DFT results

Ir2NiCuAl4 in Cmmm was studied in LDA (remark: without LO-TO splitting), where its highest optical phonon frequency at Γ equals 436 cm-1. cinnabar-type HgO (+1.5% biaxial strain in the (0001) plane) was studied in PBE+D3(BJ) (remark: without LO-TO splitting), where its highest optical phonon frequency at Γ equals 552 cm-1. sinoite (N2OSi2) (+3% biaxial strain in the (100) plane, other dimensions held) was studied in PBEsol (remark: without LO-TO splitting), where its highest optical phonon frequency at Γ equals 1039 cm-1. Within r²SCAN, Si3Ge5 in P-43m (remark: without LO-TO splitting) is found to have a highest optical phonon frequency at Γ of 409 cm-1. Within PET-OMat-S (machine-learned potential), monoclinic CdHg4Se6Zn in No. 8 (remark: without LO-TO splitting) is found to have a highest optical phonon frequency at Γ of 181 cm-1. hexagonal C2CrTa3 in No. 194 was studied in MACE-MPA-0 (machine-learned potential) (remark: without LO-TO splitting), where its highest optical phonon frequency at Γ equals 633 cm-1. trigonal CdTe2Zn in No. 156 (+3% biaxial strain in the (0001) plane, other dimensions held) was studied in PET-OMAD-S (machine-learned potential) (remark: without LO-TO splitting), where its highest optical phonon frequency at Γ equals 162 cm-1. w-BN in P63mc (-3% biaxial strain in the (10-10) plane, other dimensions held) was studied in PET-OMAD-S (machine-learned potential) (remark: without LO-TO splitting), where its highest optical phonon frequency at Γ equals 1172 cm-1. Experiment gives unstrained BN (hexagonal, AA' stacking, P63/mmc) a highest zone-centre phonon of 1366 cm⁻¹ (Raman spectroscopy).